Simulation summary

Compound	Space group	System	measured	Functional	Lattice thermal conductivity in its best direction at 300 K by the Boltzmann equation in r2SCAN [W/(m K)]	Mean lattice thermal conductivity with one isotope of each element at 300 K by the Boltzmann equation in r2SCAN [W/(m K)]	Share of the heat-carrying phonons' scattering that is by four-phonon collisions at 300 K by the Boltzmann equation in r2SCAN [%]	Free path beyond which half of the heat is carried at 300 K by the Boltzmann equation in r2SCAN [nm]	Lattice thermal conductivity along a at 300 K by the Boltzmann equation in r2SCAN [W/(m K)]	Lattice thermal conductivity along b at 300 K by the Boltzmann equation in r2SCAN [W/(m K)]
trigonal Mg2ZnO3	P-3m1	temperature: 300	-	r²SCAN	14.27	12.92	9.7	12.5	14.27	14.27
monoclinic AgP2 (silver diphosphide)	P21/c	temperature: 300	thermal conductivity = 1.2 W/(m K) (polycrystal, 295 K, less the electrons' part, lattice part of the measured thermal conductivity)	r²SCAN	1.59	1.23	26.0	19.7	1.18	1.11